{"formula": "SrZn₂N₂", "sg": "P2/m", "case": "(110) slab, 10.2 Å thin film", "xc": "r²SCAN+D3(BJ)", "electron affinity [eV]": 3.21}
{"formula": "zinc silicon nitride", "sg": "P3m1", "xc": "DFT (PBE)", "volume [Å^3/atom]": 10.8}
{"formula": "hexagonal caesium magnesium chloride", "sg": "P6₃/mmc", "case": "neutral v_Cl defect, supercell size: 30 atoms, reference: pure elements", "xc": "SevenNet-l3i5 (machine-learned potential)", "formation energy E_f [eV]": 2.49}
{"formula": "aluminium nitride", "sg": "F4̄3m", "case": "(110) slab, 10.8 Å thin film", "xc": "revPBE", "electron affinity [eV]": 2.79, "observed": "AlN (P63mc): electron affinity 1.9 eV"}
{"formula": "α-anhydrous cadmium sulfate", "case": "(100) slab, 13.2 Å thin film", "xc": "PBE+D3", "IP [eV]": 7.38}
{"formula": "Fe3Ni2", "sg": "P4/mmm", "case": "Pt substituting for Ni (site 2 of 2), 12.5% Pt", "xc": "DFT (PBE)", "lattice constant a [angstrom]": 2.527, "lattice parameter c [angstrom]": 18.34, "⟨d⟩ from the doped site to its 12 NNs [angstrom]": 2.592, "ΔV/V (per-atom volumes) [%]": 2.776}
{"formula": "Te₅Se", "sg": "C2", "case": "(100) slab, 11.8 Å thin film", "xc": "r²SCAN+rVV10", "electron affinity [eV]": 4.59}
{"formula": "ordered Si₁.₅Ge₀.₅As₂O", "sg": "P1", "xc": "PBE+D3", "formation energy per atom [eV atom⁻¹]": -0.60}
{"formula": "Hf₂Zr₂CN₃", "sg": "P6̄m2", "case": "neutral v_N defect (next to 6 Hf), 32-atom simulation cell", "xc": "DFT (PBE)", "D(E) averaged from about 0.4 eV below to about 0.4 eV above EF [states/eV per atom]": 0.279}
{"formula": "Al2NP", "sg": "P3m1", "case": "(11-20) surface, 7.0 Å film", "xc": "r2SCAN meta-GGA", "electron affinity [eV]": 3.57}
{"formula": "rhombohedral Sb", "sg": "R-3m", "xc": "DFT (PBE)", "volume [Å^3/atom]": 32.5, "observed": "volume 30.20 Å³/atom (diffraction)"}
{"formula": "α-quartz SiO2", "sg": "P3121", "xc": "MACE-MPA-0+D3(BJ) (machine-learned potential)", "volume [Å^3/atom]": 12.6, "observed": "volume 12.56 Å³/atom (diffraction)"}
{"formula": "ordered Sn₀.₂₅Ge₀.₇₅Se₀.₅Te₀.₅", "sg": "P1", "xc": "DFT (PBE)", "calculated HOMO-LUMO energy gap ΔEHL [eV]": 0.154}
{"formula": "Si₄GeC₃", "sg": "P4̄3m", "xc": "DFT (PBEsol)", "remark": "doubtful", "D(E) averaged from about 0.4 eV below to about 0.4 eV above EF [states/eV per atom]": 0.128}
{"formula": "InAs", "case": "(110) film, about 9 Å thick, with Sb for the outermost As", "xc": "DFT (PBEsol)", "electron affinity [eV]": 3.85}
{"formula": "InGaSe2", "case": "Pb substituting for In in a sheet, 1 in 9", "xc": "DFT (PBE)", "lattice constant a [angstrom]": 3.971, "z_max − z_min of the atomic positions [angstrom]": 5.261, "⟨d⟩ from the doped site to its 4 NNs [angstrom]": 2.820, "ΔA_atom/A_atom [%]": 1.335}
{"formula": "ordered Si₀.₅Ge₀.₅", "sg": "Imm2", "case": "(100) slab, H-terminated 5.9 Å slab", "xc": "DFT (PBEsol)", "electron affinity [eV]": 3.30}
{"formula": "Cu₂As", "sg": "P4/nmm", "xc": "DFT (PBEsol)", "volume [Å^3/atom]": 13.7, "observed": "volume 14.21 Å³/atom (diffraction)"}
{"formula": "ordered MgSn₀.₅Si₀.₅N₂", "sg": "I4̄", "xc": "PET-OMAD-S (machine-learned potential)", "bulk modulus B0 [GPa]": 147}
{"formula": "WS2", "case": "neutral W vacancy in a sheet, under +1.2% of biaxial strain in its plane, 36-atom cell", "xc": "HSEsol", "electron affinity [eV]": 5.40}
{"formula": "zinc telluride", "case": "(110) slab, 4.3 Å thin film", "xc": "DFT (PBEsol)", "mean nearest-neighbour distance [angstrom]": 2.560, "vertical distance between the film's topmost and bottommost nuclei [angstrom]": 2.634, "minimum nearest-neighbour distance [angstrom]": 2.560}
{"formula": "GaBP₂", "sg": "P3m1", "case": "(112̄0) slab, 5.2 Å thin film", "xc": "DFT (PBEsol)", "IP [eV]": 5.33}
{"formula": "1T-CrTe2", "sg": "P-3m1", "xc": "rev-vdW-DF2", "lattice constant a [angstrom]": 3.789, "lattice parameter c [angstrom]": 6.079, "theoretical density [g/cm^3]": 6.751, "mean nearest-neighbour distance [angstrom]": 2.684, "average spacing between neighboring layers [angstrom]": 6.079, "observed": "a = 3.782, c = 6.02 Å (single crystal, 120 K, single-crystal X-ray diffraction)"}
{"formula": "Li4Nb3Mn3Te2O16", "sg": "Cm", "case": "neutral Li vacancy (site 1 of 4), 28-atom cell", "xc": "r²SCAN0", "remark": "not the ground state", "calculated largest energy gap near the Fermi level [eV]": 3.308, "calculated HOMO-LUMO energy gap ΔEHL [eV]": 3.308, "net spin magnetisation per cell [μ_B]": 15, "maximum atom-resolved spin moment [μ_B]": 4.578}
{"formula": "CaC2-type lanthanum carbide", "case": "neutral v_C defect, 24-atom simulation cell", "xc": "DFT (PBE)", "D(E) averaged from about 0.4 eV below to about 0.4 eV above EF [states/eV per atom]": 0.321}
{"formula": "B2 NiMn", "sg": "Pm3̄m", "case": "(110) slab, 6.1 Å thin film", "xc": "DFT (PBEsol)", "magnetic moment per atom [μB/atom]": 2.15}
{"formula": "Bi₂Sb₄Se₆Te₃", "case": "S_Se defect (next to 3 Sb) in a sheet, on 1 of 12 sublattice sites", "xc": "DFT (PBE)", "remark": "doubtful", "IP [eV]": 5.65}
{"formula": "NaBiSSe", "sg": "R3m", "case": "(11-20) surface, 4.1 Å film", "xc": "AM05", "IP [eV]": 4.63}
{"formula": "In₂AlP₃", "sg": "P3m1", "case": "Te_P defect (next to 4 In), on 1 of 12 sublattice sites", "xc": "DFT (PBE)", "lattice constant a [angstrom]": 4.151, "lattice parameter c [angstrom]": 10.19, "⟨d⟩ from the doped site to its 4 NNs [angstrom]": 2.856, "ΔV/V (per-atom volumes) [%]": 3.673}
{"formula": "fergusonite lutetium orthotantalate", "sg": "C2/c", "case": "(010) slab, 10.9 Å thin film", "xc": "DFT (PBE)", "specific surface energy [J m-2]": 1.32}
{"formula": "barium disulfide", "sg": "C2/c", "case": "(010) slab, 7.2 Å thin film", "xc": "MACE-MPA-0+D3(BJ) (machine-learned potential)", "specific surface energy [J m-2]": 0.82}
{"formula": "InAu₂BiSb₂", "sg": "R3m", "xc": "PET-OMat-S (machine-learned potential)", "remark": "without LO-TO splitting", "maximum zone-center phonon frequency (no LO-TO splitting) [cm^-1]": 118}